{"compound": "Mg5Co9P7", "space_group": "P-6", "system": "+1% uniaxial deformation along [0001]", "method": "SCAN", "average DOS within approximately ±0.4 eV of the Fermi level [states/eV per atom]": 0.608}
{"compound": "In4Te2SeS", "space_group": "P3m1", "method": "PBE+D3(BJ)", "VRH shear modulus G [GPa]": 13.46, "Hill-averaged Young's modulus [GPa]": 34.59, "single-crystal elastic constant C11 [GPa]": 56.41, "single-crystal elastic constant C12 [GPa]": 19.32, "single-crystal elastic constant C13 [GPa]": 16.27, "single-crystal elastic constant C33 [GPa]": 33.32}
{"compound": "Mg2CdHg2Se5", "space_group": "I-4m2", "method": "MACE-MPA-0 (machine-learned potential)", "incompressibility [GPa]": 40}
{"compound": "ordered Sn0.125Si0.875", "space_group": "P3m1", "system": "lattice fixed to that of GeSi7", "method": "GFN1-xTB (tight binding)", "average DOS within approximately ±0.2 eV of the Fermi level [states/eV per atom]": 0.094}
{"compound": "Ga3Al4P7", "space_group": "R3m", "system": "R3m ordered phase, 43% dissimilar pairs", "method": "DFT-PBEsol", "formation energy per atom [eV per atom]": -0.50}
{"compound": "Sb2As2Se3Te3", "space_group": "Pm", "system": "+1.2% uniaxial strain along [100]", "method": "PBE+D3(BJ)", "lattice parameter a [Å]": 11.55, "cell length b [Å]": 3.979, "unit-cell parameter c [Å]": 12.01, "crystal density [g/cm³]": 6.096, "average nearest-neighbour interatomic distance [Å]": 2.676, "shortest Te–X distance (X in the first shell) [Å]": 2.630}
{"compound": "HfMn", "space_group": "Pm-3m", "method": "DFT-PBEsol", "atomic volume [Å^3/atom]": 15.4}
{"compound": "CaLi5", "space_group": "P6/mmm", "method": "DFT (LDA)", "atomic volume [Å^3/atom]": 22.3}
{"compound": "ordered InP0.5As0.5", "space_group": "P-4m2", "method": "GFN1-xTB (tight binding)", "atomic volume [Å^3/atom]": 27.2}
{"compound": "GaN", "space_group": "P6_3/mmc", "method": "rVV10", "effective mass of electrons [m_e]": 0.17, "measured": "GaN (P63mc): electron mass 0.22 m_e (300 K, experimental literature value)"}
{"compound": "ordered WSe1.25Te0.75", "space_group": "Cm", "system": "+0.75% uniaxial deformation along [001]", "method": "PBE+D3(BJ)", "lattice parameter a [Å]": 27.08, "cell length b [Å]": 3.357, "unit-cell parameter c [Å]": 5.844, "crystal density [g/cm³]": 9.648, "average nearest-neighbour interatomic distance [Å]": 2.583, "shortest Te–X distance (X in the first shell) [Å]": 2.716}
{"compound": "Co3PdGeSi3", "space_group": "R3", "method": "DFT-PBE", "lattice parameter a [Å]": 6.449, "unit-cell parameter c [Å]": 8.088, "crystal density [g/cm³]": 7.526, "average nearest-neighbour interatomic distance [Å]": 2.358, "shortest Si–X distance (X in the first shell) [Å]": 2.337, "longest Si bond length in the first coordination shell [Å]": 2.989}
{"compound": "Y2InGaO6", "space_group": "P-6m2", "method": "DFT-PBEsol", "calculated minimum direct band gap [eV]": 2.565}
{"compound": "YInAl2O6", "space_group": "R32", "method": "MACE-MPA-0 (machine-learned potential)", "atomic volume [Å^3/atom]": 10.4}
{"compound": "W3NbSe2Te6", "space_group": "Pm", "method": "optB88-vdW", "average DOS within approximately ±0.4 eV of the Fermi level [states/eV per atom]": 0.354}
{"compound": "GaTe", "system": "atomically thin sheet, uniaxially strained in-plane by +2%, normal to a shortest lattice vector", "method": "PBE+D3(BJ)", "energy relative to the unstrained structure [meV atom⁻¹]": 2.483, "2D uniaxial stress σ (positive in tension) [N/m]": 1.107}